cubic Hf₃ZrCN₃ in Pm-3m, cubic, +0.8% isotropic strain within the (110) plane by r2SCAN+SOC => electronic density of states near the Fermi level (within about 0.2 eV) 0.273 states/eV per atom
orthorhombic RuCu₃ in Pmmm, orthorhombic, in the unit cell of RuIr₃ by PBEsol => electronic density of states near the Fermi level (within about 0.2 eV) 0.991 states/eV per atom, mean Fermi velocity ⟨v_F⟩ 3.003 10⁵ m/s, free-carrier plasma energy averaged over all directions 4.850 eV, ρ × λ (directional average) 8.633 10⁻¹⁶ Ω m²
rhombohedral W₃Mo₃SnGe in R3, rhombohedral by r2SCAN => electronic density of states near the Fermi level (within about 0.2 eV) 0.469 states/eV per atom
trigonal AuPd₄In in P3m1, trigonal, in the unit cell of AuAg₄In by PBEsol (remark: doubtful) => electronic density of states near the Fermi level (within about 0.2 eV) 1.138 states/eV per atom
hexagonal ZrSi₂ in P6/mmm, hexagonal by PBEsol => electronic density of states near the Fermi level (within about 0.2 eV) 0.515 states/eV per atom, mean Fermi velocity ⟨v_F⟩ 7.324 10⁵ m/s, free-carrier plasma energy averaged over all directions 7.159 eV, Drude ħω_p (ab-plane component) 7.059 eV, Drude plasma energy ħω_p along the c axis 7.354 eV, ρ × λ (directional average) 7.921 10⁻¹⁶ Ω m²
monoclinic ZrTaWMo in Pm, monoclinic by PBEsol => electronic density of states near the Fermi level (within about 0.2 eV) 1.011 states/eV per atom, mean Fermi velocity ⟨v_F⟩ 4.341 10⁵ m/s, Hill shear modulus 59.18 GPa, Young's modulus E in the Hill approximation 161.8 GPa, free-carrier plasma energy averaged over all directions 6.390 eV, ρ × λ (directional average) 6.920 10⁻¹⁶ Ω m²
monoclinic CsCuF₅ in C2/m, monoclinic, in the unit cell of CsAgF₅ by MS1 (remark: doubtful) => electronic density of states near the Fermi level (within about 0.2 eV) 0.117 states/eV per atom
Sc2Al3 in P4/m by HSE06 => electronic density of states near the Fermi level (within about 0.2 eV) 0.442 states/eV per atom
tetragonal BaNi₂As₂ by PBEsol => electronic density of states near the Fermi level (within about 0.2 eV) 0.760 states/eV per atom, free-carrier plasma energy averaged over all directions 4.620 eV, Drude ħω_p (ab-plane component) 5.124 eV, Drude plasma energy ħω_p along the c axis 3.395 eV, ρ × λ (directional average) 11.07 10⁻¹⁶ Ω m², ρλ figure of merit for basal-plane transport 8.828 10⁻¹⁶ Ω m²; vs measured: plasma energy 4.33 eV (single crystal, in the basal plane, 300 K, reflectance), plasma energy 4.67 eV (single crystal, in the basal plane, 300 K, reflectance)
full-Heusler TiNi₂Sn by LDA => electronic density of states near the Fermi level (within about 0.2 eV) 0.638 states/eV per atom, mean Fermi velocity ⟨v_F⟩ 3.120 10⁵ m/s
orthorhombic YRuIr in Imma, orthorhombic, -3% isotropic strain within the (001) plane by r2SCAN+SOC => electronic density of states near the Fermi level (within about 0.2 eV) 0.899 states/eV per atom, strain energy per atom 22.26 meV per atom, average of the two in-plane principal stresses (tension taken as positive) -6.749 GPa
trigonal TiPt₂Se₆ in P-3m1, trigonal, under an applied pressure of 4 GPa by HSE06+D3(BJ) => electronic density of states near the Fermi level (within about 0.2 eV) 0.156 states/eV per atom